First-principles data

| compound | space group | case | method | remark | result | experiment |
|---|---|---|---|---|---|---|
| rocksalt SnP | Fm-3m, no. 225 | - | PW91 | without LO-TO splitting | highest optical phonon frequency at Γ 114 cm⁻¹ | - |
| lautite (CuAsS) | - | +0.75% equibiaxial strain in (001) | GGA-PBEsol | - | volume 19.0 Å^3/atom | unstrained CuAsS (Pnma): volume 19.35 Å³/atom (298 K, diffraction) |
| monoclinic In6Te2Se3S | Cm, no. 8 | - | HSE06@PBE | - | calculated energy gap 1.01 eV | - |
| Zr3TiSe8 | Pmm2 | - | PBE+D3(BJ) | - | calculated lowest direct band-gap energy E_dir 0.467 eV | - |
| GaPO4 | I-4 | +2.4% uniaxial strain along [110] | rSCAN | - | calculated energy gap 5.48 eV | unstrained GaPO4 (P3121): band gap 7.1 eV |
| hexagonal LiAgO | P6_3/mmc, no. 194 | in the NaLiO lattice | optB88-vdW | - | calculated energy gap 0.00 eV | - |
| tetragonal Ni3Mn | P4/mmm, no. 123 | uniaxial strain ε = +0.8% along [001] | GGA-PBE | doubtful | electronic DOS in a window of about ±0.4 eV centered on the Fermi energy 1.383 states/eV per atom | - |
| Sn2WMoS8 | Pmm2 | -1.5% uniaxial strain along [100] | PBE+D3(BJ) | - | volume 19.3 Å^3/atom | - |
| monoclinic TiZrCl8 | P2, no. 3 | +1% equibiaxial strain in (001) | r²SCAN+D3(BJ) | - | volume 26.3 Å^3/atom | - |
| MgAl2O4 spinel | Fd-3m | - | GGA-PBEsol | - | theoretical density 3.549 g/cm3; mean distance to the closest neighbouring atom 1.926 Å; cell parameter a 8.106 Å; mean distance d_avg of the 4 nearest atoms from the Mg site 1.944 Å | density 3.6 g/cm³ (spinel, 298 K), a = 8.09 Å |
| trigonal NbHf4 | P-3m1, no. 164 | - | AM05 | doubtful: it includes the strain energy of another functional's geometry | E_form 0.11 eV/atom | - |
| 2H-PbI2 | - | - | GW (G0W0@LDA) | - | calculated lowest direct band-gap energy E_dir 3.116 eV | band gap 2.32 eV (298 K, direct) |
| trigonal AlGaP2 | P3m1, no. 156 | - | MACE-MPA-0+D3(BJ) (machine-learned potential) | - | volume 20.3 Å^3/atom | - |
| orthorhombic In2CO | Imma, no. 74 | - | GGA-PBE | - | E_form 0.08 eV/atom | - |
| trigonal Ga3InS4 | P3m1, no. 156 | uniaxial strain ε = -1.5% along [1-100] | MACE-MPA-0+D3(BJ) (machine-learned potential) | - | volume 22.8 Å^3/atom | - |
| Hf2TiS3Se3 | - | sheet | HSE06 hybrid DFT | - | electron affinity (EA) 4.97 eV | - |
| tetragonal Bi2SnTe4 | I-4m2, no. 119 | uniaxial strain ε = -0.5% along [001] | MACE-MPA-0 (machine-learned potential) | - | elastic strain energy 0.204 meV atom⁻¹; applied uniaxial stress (σ > 0 for tension) -0.370 GPa | - |
| Sc2AlN3 | P-3m1 | - | GGA-PBEsol | - | cell parameter a 3.078 Å; c-axis length 7.485 Å; theoretical density 4.297 g/cm3; mean distance to the closest neighbouring atom 2.155 Å | - |
| orthorhombic CrTa2C3 | Immm, no. 71 | - | MACE-MPA-0 (machine-learned potential) | - | E_form -0.38 eV/atom | - |
| orthorhombic NbTaCN | Pmm2, no. 25 | - | GGA-PBE | - | electronic DOS in a window of about ±0.2 eV centered on the Fermi energy 0.549 states/eV per atom; average vF 3.595 10⁵ m/s | - |
| NiTiGe half-Heusler | - | - | GW (G0W0@PBEsol) | - | calculated energy gap 0.94 eV | - |
| fluorite TiO2 | Fm-3m | - | AM05 | - | Hill-averaged shear modulus GH 88.93 GPa; Hill-averaged Young's modulus 240.2 GPa; C11 634.9 GPa; C12 83.41 GPa; C44 31.44 GPa | TiO2 (phase not stated): shear modulus 112 GPa; TiO2 (rutile, P42/mnm): Young's modulus 293 GPa |
| orthorhombic PbCd2O4 | Pbam, no. 55 | - | DFT-LDA | - | electronic DOS in a window of about ±0.4 eV centered on the Fermi energy 0.034 states/eV per atom | - |
| hexagonal Ni2Ge | P6_3/mmc, no. 194 | under 20 GPa pressure | rVV10 | - | calculated energy gap 0.00 eV | - |
| monoclinic Mo5W3 | C2, no. 5 | - | EAM (force field) | without LO-TO splitting | highest optical phonon frequency at Γ 278 cm⁻¹ | - |
| tetragonal NiCoW8Si2 | P422, no. 89 | - | GGA-PBEsol | - | volume 14.1 Å^3/atom | - |
| Ga4Se3S | - | two-dimensional crystal, both in-plane lattice constants changed by -1% | GGA-PBEsol | - | electron effective mass m* 0.26 m₀ | - |
| hexagonal NiCo2Fe | P-6m2, no. 187 | - | GGA-PBEsol | - | magnetic moment 1.52 μ_B/atom | - |
| Ge2SSe | - | sheet | DFT-LDA | - | electron affinity (EA) 3.53 eV | - |
| hexagonal CuCo3 | P-6m2, no. 187 | - | RPBE | - | electronic DOS in a window of about ±0.2 eV centered on the Fermi energy 1.024 states/eV per atom; average vF 2.730 10⁵ m/s; spin polarization ratio near the Fermi energy -67.90 %; maximum atom-resolved spin moment 1.680 Bohr magnetons | - |
| monoclinic MnPb4S2Te3 | C2/m, no. 12 | +1% equibiaxial strain in (001) | GGA-PBEsol | - | longest center-to-vertex distance in the Mn coordination polyhedron 3.101 Å; relative change in the (001) interplanar spacing -0.554 % | - |
| monoclinic Ni5FeO6 | C2/m, no. 12 | -1% equibiaxial strain in (001) | GGA-PBE | not the ground state | longest center-to-vertex distance in the Fe coordination polyhedron 2.147 Å; relative change in the (001) interplanar spacing 1.128 % | - |